{"formula": "monoclinic LaScTiBiO6", "sg": "Pm", "case": "pressurized to 2 GPa", "xc": "RPBE", "remark": "doubtful", "density of states within about 0.2 eV of the Fermi level [states/eV per atom]": 0.043}
{"formula": "hexagonal CaPt5", "sg": "P6/mmm", "xc": "PBEsol", "density of states within about 0.2 eV of the Fermi level [states/eV per atom]": 0.581}
{"formula": "tetragonal Mn6InSnC2", "sg": "P4/mmm", "xc": "PBEsol", "density of states within about 0.2 eV of the Fermi level [states/eV per atom]": 0.791, "spin polarisation near the Fermi level [%]": -37.83, "largest spin moment on one atom [μB]": 1.289}
{"formula": "orthorhombic WTiO4", "sg": "Cmmm", "case": "+3.6% [100] uniaxial strain, lateral dimensions fixed", "xc": "PBE", "density of states within about 0.2 eV of the Fermi level [states/eV per atom]": 0.669, "energy relative to the unstrained cell [meV/atom]": 22.70, "uniaxial stress, positive in tension [GPa]": 17.93}
{"formula": "trigonal Ti2MoCN2", "sg": "P3m1", "xc": "MS2", "density of states within about 0.2 eV of the Fermi level [states/eV per atom]": 0.426}
{"formula": "cubic LiMg2Pt", "sg": "Fm-3m", "case": "+1% biaxial (001) strain at constant perpendicular cell length", "xc": "PBE", "density of states within about 0.2 eV of the Fermi level [states/eV per atom]": 0.378, "mean Fermi velocity [10⁵ m/s]": 8.052, "energy relative to the unstrained cell [meV/atom]": 1.575, "mean in-plane stress, positive in tension [GPa]": 1.505}
{"formula": "trigonal PbSiCSn", "sg": "P3m1", "xc": "PBE", "remark": "doubtful", "density of states within about 0.2 eV of the Fermi level [states/eV per atom]": 0.306}
{"formula": "HfZrN2", "sg": "P-6m2", "xc": "PBEsol", "density of states within about 0.2 eV of the Fermi level [states/eV per atom]": 0.260}
{"formula": "orthorhombic Zr4Cu4HgGe", "sg": "Cmmm", "xc": "PBEsol", "density of states within about 0.2 eV of the Fermi level [states/eV per atom]": 0.777}
{"formula": "InAlO3", "sg": "Pm-3m", "case": "on the lattice of LaAlO3", "xc": "optB86b-vdW", "density of states within about 0.2 eV of the Fermi level [states/eV per atom]": 0.319}
{"formula": "Ir2Cu", "sg": "I4/mcm", "xc": "LDA (VWN)", "density of states within about 0.2 eV of the Fermi level [states/eV per atom]": 1.400}
{"formula": "rhombohedral CdGePAs", "sg": "R3m", "xc": "optB88-vdW", "density of states within about 0.2 eV of the Fermi level [states/eV per atom]": 0.210}
{"formula": "SnReTe4", "sg": "P2/m", "xc": "r2SCAN", "density of states within about 0.2 eV of the Fermi level [states/eV per atom]": 0.439}
{"formula": "trigonal CrMnSe2", "sg": "P-3m1", "case": "pressurized to 2.5 GPa", "xc": "r2SCAN", "remark": "not the ground state", "density of states within about 0.2 eV of the Fermi level [states/eV per atom]": 0.526, "spin polarisation near the Fermi level [%]": 27.29, "largest spin moment on one atom [μB]": 4.044}
{"formula": "orthorhombic TaW6", "sg": "Fmmm", "case": "-2% (010) biaxial strain", "xc": "PBE", "density of states within about 0.2 eV of the Fermi level [states/eV per atom]": 0.399, "energy relative to the unstrained cell [meV/atom]": 22.93, "mean in-plane stress, positive in tension [GPa]": -11.20}
{"formula": "cubic AsTe", "sg": "Fm-3m", "case": "+0.5% (111) biaxial strain", "xc": "PBEsol", "remark": "doubtful", "density of states within about 0.2 eV of the Fermi level [states/eV per atom]": 0.536, "mean Fermi velocity [10⁵ m/s]": 14.78}
{"formula": "rock-salt AgF", "sg": "Fm-3m", "case": "+0.75% (001) biaxial strain", "xc": "WC", "remark": "doubtful", "density of states within about 0.2 eV of the Fermi level [states/eV per atom]": 0.187}
{"formula": "orthorhombic BiAlPAs", "sg": "Pmm2", "case": "pressurized to 1 GPa", "xc": "revTPSS", "remark": "doubtful", "density of states within about 0.2 eV of the Fermi level [states/eV per atom]": 0.179}
{"formula": "hexagonal NaLiBa6N2", "sg": "P-6m2", "case": "+3% (0001) biaxial strain", "xc": "RPBE", "density of states within about 0.2 eV of the Fermi level [states/eV per atom]": 0.685, "energy relative to the unstrained cell [meV/atom]": 8.783, "mean in-plane stress, positive in tension [GPa]": 1.069}
{"formula": "B1 TaC", "case": "-2.4% (001) biaxial strain", "xc": "r2SCAN", "density of states within about 0.2 eV of the Fermi level [states/eV per atom]": 0.292, "mean Fermi velocity [10⁵ m/s]": 10.23, "mean in-plane stress, positive in tension [GPa]": -22.41}
{"formula": "monoclinic Zr2TaMoC4", "sg": "C2/m", "case": "-1.5% (100) biaxial strain", "xc": "r2SCAN", "density of states within about 0.2 eV of the Fermi level [states/eV per atom]": 0.316, "energy relative to the unstrained cell [meV/atom]": 9.871, "mean in-plane stress, positive in tension [GPa]": -9.106}
{"formula": "cubic TaRu2Ag", "sg": "Fm-3m", "case": "pressurized to 10 GPa", "xc": "PBE", "density of states within about 0.2 eV of the Fermi level [states/eV per atom]": 1.309, "mean Fermi velocity [10⁵ m/s]": 3.008}
{"formula": "half-Heusler MgNiBi", "case": "pressurized to 1 GPa", "xc": "r2SCAN", "density of states within about 0.2 eV of the Fermi level [states/eV per atom]": 0.467, "mean Fermi velocity [10⁵ m/s]": 7.007}
{"formula": "orthorhombic NbMoAl4", "sg": "F222", "xc": "PBE", "density of states within about 0.2 eV of the Fermi level [states/eV per atom]": 0.831}
{"formula": "B2 NiAl", "xc": "r2SCAN", "density of states within about 0.2 eV of the Fermi level [states/eV per atom]": 0.400, "mean Fermi velocity [10⁵ m/s]": 7.222, "shear modulus (Hill average) [GPa]": 84.08, "Young's modulus (Hill average) [GPa]": 217.7, "elastic constant C11 [GPa]": 231.1, "elastic constant C12 [GPa]": 149.4, "experiment": "shear modulus = 70 GPa (single crystal, aggregate average of measured single-crystal constants), Young's modulus = 188 GPa (polycrystal, 298 K), C11 = 212 GPa, C12 = 143.2 GPa (B2)"}
{"formula": "orthorhombic AlBNAs", "sg": "Pmm2", "xc": "PBEsol", "density of states within about 0.2 eV of the Fermi level [states/eV per atom]": 0.201, "mean Fermi velocity [10⁵ m/s]": 8.361, "shear modulus (Hill average) [GPa]": 66.39, "Young's modulus (Hill average) [GPa]": 172.2}
{"formula": "hexagonal SnReS2Te2", "sg": "P-6m2", "xc": "rev-vdW-DF2", "density of states within about 0.2 eV of the Fermi level [states/eV per atom]": 0.571, "largest spin moment on one atom [μB]": 0.000}
{"formula": "tetragonal Si2CGe", "sg": "P-4m2", "xc": "LAK", "density of states within about 0.2 eV of the Fermi level [states/eV per atom]": 0.117}
{"formula": "SrCeCuO4", "sg": "I4mm", "case": "at 5 GPa", "xc": "PBE", "remark": "doubtful", "density of states within about 0.2 eV of the Fermi level [states/eV per atom]": 0.518}
{"formula": "hcp Re", "sg": "P63/mmc", "case": "pressurized to 10 GPa", "xc": "PBE", "density of states within about 0.2 eV of the Fermi level [states/eV per atom]": 0.827, "mean Fermi velocity [10⁵ m/s]": 5.697}
{"formula": "hexagonal TiMoS4", "sg": "P-6m2", "case": "+1.5% (0001) biaxial strain", "xc": "r2SCAN+rVV10", "remark": "doubtful", "density of states within about 0.2 eV of the Fermi level [states/eV per atom]": 0.175}
{"formula": "rock-salt ScSb", "sg": "Fm-3m", "xc": "PBE", "density of states within about 0.2 eV of the Fermi level [states/eV per atom]": 0.184, "mean Fermi velocity [10⁵ m/s]": 6.529}